Calculated properties

r2SCAN gives MoSn₃S₆Se₂ in #12 (at 1 GPa) an a-axis lattice constant of 12.68 Å, a b-axis lattice constant of 7.466 Å, a length of lattice vector c of 7.268 Å, a ρ of 4.726 g/cc, an average distance from each atom to its closest neighbor of 2.515 Å and a shortest Sn nearest-neighbour distance of 2.586 Å.
r2SCAN gives Hf4NbN4 in I4/m (at 5 GPa) an a-axis lattice constant of 6.993 Å, a length of lattice vector c of 4.508 Å, a ρ of 13.00 g/cc, an average distance from each atom to its closest neighbor of 2.198 Å, a shortest Hf nearest-neighbour distance of 2.193 Å and a maximum first-shell Hf–neighbour separation r_max of 2.254 Å.
PBEsol predicts that uranium diarsenide (UAs₂) in #62 (+1.2% (100) biaxial strain) has an a-axis lattice constant of 6.901 Å, a b-axis lattice constant of 3.867 Å, a length of lattice vector c of 9.358 Å, a ρ of 10.32 g/cc, an average distance from each atom to its closest neighbor of 2.776 Å and a shortest As nearest-neighbour distance of 2.602 Å.
PBEsol gives BaLiPt in P4/nmm (remark: doubtful) an a-axis lattice constant of 4.338 Å.
r2SCAN gives YSc3Pd8Cu4 in Immm (-0.75% uniaxial strain along [001]) an a-axis lattice constant of 5.801 Å, a b-axis lattice constant of 7.471 Å, a length of lattice vector c of 11.53 Å, a ρ of 8.833 g/cc, an average distance from each atom to its closest neighbor of 2.731 Å and a shortest Cu nearest-neighbour distance of 2.707 Å.
r2SCAN predicts that CsCoC4O4 in I-4 (-1.5% biaxial strain in the (001) plane) has an a-axis lattice constant of 8.202 Å, a length of lattice vector c of 5.402 Å, a ρ of 2.777 g/cc, an average distance from each atom to its closest neighbor of 1.423 Å, a shortest Co nearest-neighbour distance of 1.739 Å and a maximum first-shell Co–neighbour separation r_max of 1.739 Å.
r2SCAN gives intermetallic Ag₃Ru₄ in #166 (-2% (0001) biaxial strain) an a-axis lattice constant of 2.690 Å, a length of lattice vector c of 49.49 Å, a ρ of 11.69 g/cc, an average distance from each atom to its closest neighbor of 2.610 Å, a shortest Ru nearest-neighbour distance of 2.549 Å and a maximum first-shell Ru–neighbour separation r_max of 2.927 Å.
r2SCAN predicts that ordered Sn₀.₁₈₇₅Ge₀.₇₅Si₀.₀₆₂₅ in #160 (+0.8% (0001) biaxial strain) has an a-axis lattice constant of 4.168 Å, a length of lattice vector c of 80.50 Å, a ρ of 5.165 g/cc, an average distance from each atom to its closest neighbor of 2.495 Å, a shortest Si nearest-neighbour distance of 2.401 Å and a maximum first-shell Si–neighbour separation r_max of 2.571 Å.
HSE06 predicts that the ruthenium iron phosphide RuFeP₄ in #10 (-1% (001) biaxial strain) has an a-axis lattice constant of 4.939 Å, a b-axis lattice constant of 2.754 Å, a length of lattice vector c of 5.771 Å, a ρ of 5.940 g/cc, an average distance from each atom to its closest neighbor of 2.230 Å and a shortest Fe nearest-neighbour distance of 2.232 Å.
rev-vdW-DF2 gives MnGeSe₄ in #10 (ferromagnetic) an a-axis lattice constant of 6.173 Å, a b-axis lattice constant of 3.521 Å, a length of lattice vector c of 6.338 Å, a ρ of 5.666 g/cc, an average distance from each atom to its closest neighbor of 2.480 Å and a β angle of the conventional unit cell of 109.4 degrees.
r2SCAN gives Zr3GaN in Cmcm (+2% uniaxial strain along [001]) an a-axis lattice constant of 3.382 Å, a b-axis lattice constant of 11.35 Å, a length of lattice vector c of 9.027 Å, a ρ of 6.848 g/cc, an average distance from each atom to its closest neighbor of 2.387 Å and a shortest Ga nearest-neighbour distance of 2.822 Å.
rVV10 predicts that C₁₂H₃₆Br₂P₄Tc in #121 has an a-axis lattice constant of 9.389 Å, a length of lattice vector c of 11.95 Å, a ρ of 1.772 g/cc, an average distance from each atom to its closest neighbor of 1.231 Å, a shortest H nearest-neighbour distance of 1.094 Å and a maximum first-shell H–neighbour separation r_max of 1.099 Å. Experimentally, C12H36Br2P4Tc (I-42m) has a = 9.477, c = 12.123 Å (150 K, X-ray diffraction).
HSE06 gives the strontium lanthanum tantalum oxide Sr₂LaTaO₆ in #148 an a-axis lattice constant of 6.052 Å, a length of lattice vector c of 14.38 Å, a ρ of 6.456 g/cc and an average distance from each atom to its closest neighbor of 2.137 Å.
r2SCAN predicts that Cd₄Zn₂Se₅Te in #156 has an a-axis lattice constant of 4.265 Å, a length of lattice vector c of 21.19 Å, a ρ of 5.487 g/cc and an average distance from each atom to its closest neighbor of 2.597 Å.
r2SCAN predicts that ordered Sn₀.₅Ge₀.₁₂₅Si₀.₃₇₅ in #156 (at 3 GPa) has an a-axis lattice constant of 4.135 Å, a length of lattice vector c of 14.10 Å, a ρ of 5.026 g/cc, an average distance from each atom to its closest neighbor of 2.523 Å, a shortest Sn nearest-neighbour distance of 2.557 Å and a maximum first-shell Sn–neighbour separation r_max of 2.699 Å.
r²SCAN+D3(BJ) predicts that Hf2SnS4Se2 in P3m1 (-0.75% biaxial strain in the (0001) plane) has an a-axis lattice constant of 3.652 Å, a length of lattice vector c of 18.09 Å, a ρ of 6.052 g/cc, an average distance from each atom to its closest neighbor of 2.571 Å, a shortest Se nearest-neighbour distance of 2.656 Å and a maximum first-shell Se–neighbour separation r_max of 2.661 Å.
PBEsol predicts that the iron cobalt nickel boride Fe₂CoNiB₄ in #38 (+0.5% (010) biaxial strain) has an a-axis lattice constant of 6.043 Å, a b-axis lattice constant of 2.813 Å, a length of lattice vector c of 7.263 Å, a ρ of 7.331 g/cc, an average distance from each atom to its closest neighbor of 1.963 Å and a shortest B nearest-neighbour distance of 1.831 Å.
r2SCAN predicts that TiNi2Si3 in R3m (at 1.5 GPa) has an a-axis lattice constant of 3.823 Å, a length of lattice vector c of 19.21 Å, a ρ of 5.112 g/cc, an average distance from each atom to its closest neighbor of 2.336 Å, a shortest Si nearest-neighbour distance of 2.309 Å and a maximum first-shell Si–neighbour separation r_max of 2.743 Å.
r2SCAN predicts that Cd₃SSe₂ in #156 (+1.2% strain applied along the [0001] axis) has an a-axis lattice constant of 4.266 Å, a length of lattice vector c of 21.21 Å, a ρ of 5.238 g/cc, an average distance from each atom to its closest neighbor of 2.606 Å, a shortest Se nearest-neighbour distance of 2.643 Å and a maximum first-shell Se–neighbour separation r_max of 2.673 Å.
r2SCAN gives the sodium scandium titanium oxide Na₂ScTiO₄ in #10 (+1.6% (001) biaxial strain) an a-axis lattice constant of 5.462 Å, a b-axis lattice constant of 3.138 Å, a length of lattice vector c of 5.649 Å, a ρ of 3.676 g/cc, an average distance from each atom to its closest neighbor of 2.182 Å and a shortest Ti nearest-neighbour distance of 2.098 Å.
r²SCAN+rVV10 gives MoPt₂Se₅Te in #8 (+1.5% strain applied along the [010] axis) an a-axis lattice constant of 6.137 Å, a b-axis lattice constant of 11.30 Å, a length of lattice vector c of 6.385 Å, a ρ of 7.976 g/cc, an average distance from each atom to its closest neighbor of 2.483 Å and a shortest Mo nearest-neighbour distance of 2.384 Å.
HSE06+D3 predicts that nitrogen (N) in #194 (+2% (0001) biaxial strain) has an a-axis lattice constant of 3.740 Å, a ρ of 1.047 g/cc, an average distance from each atom to its closest neighbor of 1.102 Å, a shortest N nearest-neighbour distance of 1.102 Å and a maximum first-shell N–neighbour separation r_max of 1.102 Å. In experiments on unstrained N2 (β, hcp, P63/mmc), the density is 0.995 g/cm³ (39 K, X-ray diffraction). In experiments on unstrained N2 (β-N, P63/mmc), a = 4.046, c = 6.629 Å.
HSE06+D3 predicts that C₂HgN₂ in #122 has an a-axis lattice constant of 9.634 Å, a length of lattice vector c of 8.992 Å, a ρ of 4.021 g/cc and an average distance from each atom to its closest neighbor of 1.332 Å. Experimentally, it has a = 9.68, c = 8.9 Å (tetragonal) and a density of 4 g/cm³ (given as specific gravity).
r2SCAN gives Mg2MnWO6 in P21/c (no spin) an a-axis lattice constant of 5.044 Å, a b-axis lattice constant of 5.250 Å, a length of lattice vector c of 8.892 Å, a ρ of 6.507 g/cc and an average distance from each atom to its closest neighbor of 1.956 Å.
rev-vdW-DF2 gives bismuth bromide (BiBr₃) in #14 (-1% strain applied along the [010] axis) an a-axis lattice constant of 6.858 Å, a b-axis lattice constant of 12.27 Å, a length of lattice vector c of 7.177 Å, a ρ of 5.261 g/cc, an average distance from each atom to its closest neighbor of 2.889 Å and a shortest Bi nearest-neighbour distance of 2.887 Å.
r2SCAN predicts that TaNb3P8 in P1 (+3.6% biaxial strain in the (001) plane) has an a-axis lattice constant of 4.896 Å, a b-axis lattice constant of 6.822 Å, a length of lattice vector c of 6.691 Å, a ρ of 5.842 g/cc, an average distance from each atom to its closest neighbor of 2.483 Å and a shortest Nb nearest-neighbour distance of 2.587 Å.
r2SCAN gives Ti3NiS6 in R-3 (+1.6% biaxial strain in the (0001) plane) an a-axis lattice constant of 5.977 Å, a length of lattice vector c of 16.78 Å, a ρ of 3.786 g/cc, an average distance from each atom to its closest neighbor of 2.403 Å, a shortest S nearest-neighbour distance of 2.391 Å and a maximum first-shell S–neighbour separation r_max of 2.467 Å. Experiment gives unstrained Ti3NiS6 (R-3) a = 5.88, c = 16.98 Å (diffraction).
r2SCAN gives magnesium metasilicate (MgSiO₃) in #14 (+3% (100) biaxial strain) an a-axis lattice constant of 18.04 Å, a b-axis lattice constant of 9.086 Å, a length of lattice vector c of 5.337 Å, a ρ of 3.050 g/cc, an average distance from each atom to its closest neighbor of 1.700 Å and a shortest Si nearest-neighbour distance of 1.594 Å. In the lab, unstrained MgSiO3 (orthoenstatite, Pbca) shows a density of 3.209 g/cm³.
r2SCAN predicts that the tantalum niobium vanadium oxide TaNb₂VO₁₀ in #8 has an a-axis lattice constant of 7.624 Å, a b-axis lattice constant of 7.509 Å, a length of lattice vector c of 6.867 Å, a ρ of 5.179 g/cc, an average distance from each atom to its closest neighbor of 1.853 Å and a β angle of the conventional unit cell of 109.6 degrees.
r2SCAN predicts that Ge2Sn3C3 in Pm has an a-axis lattice constant of 5.329 Å, a b-axis lattice constant of 3.671 Å, a length of lattice vector c of 7.317 Å, a ρ of 6.234 g/cc, an average distance from each atom to its closest neighbor of 1.972 Å and a β angle of the conventional unit cell of 90.38 degrees.
PBEsol predicts that ScNi5 in P6/mmm has an a-axis lattice constant of 4.676 Å, a length of lattice vector c of 3.905 Å, a ρ of 7.601 g/cc, an average distance from each atom to its closest neighbor of 2.410 Å, a shortest Ni nearest-neighbour distance of 2.338 Å and a maximum first-shell Ni–neighbour separation r_max of 2.374 Å. In experiments on ScNi5 (P6/mmm), a = 4.69, c = 3.887 Å (diffraction).
r²SCAN+rVV10 predicts that massicot (lead(II) oxide) has an a-axis lattice constant of 5.922 Å, a b-axis lattice constant of 5.503 Å, a length of lattice vector c of 4.721 Å, a ρ of 9.636 g/cc and an average distance from each atom to its closest neighbor of 2.233 Å. When it is measured, a = 5.893, b = 5.49, c = 4.753 Å (orthorhombic beta, powder, 295 K, Pbcm setting, neutron diffraction, on the paper's own axes) and the density is 9.64 g/cm³ (massicot (orthorhombic)).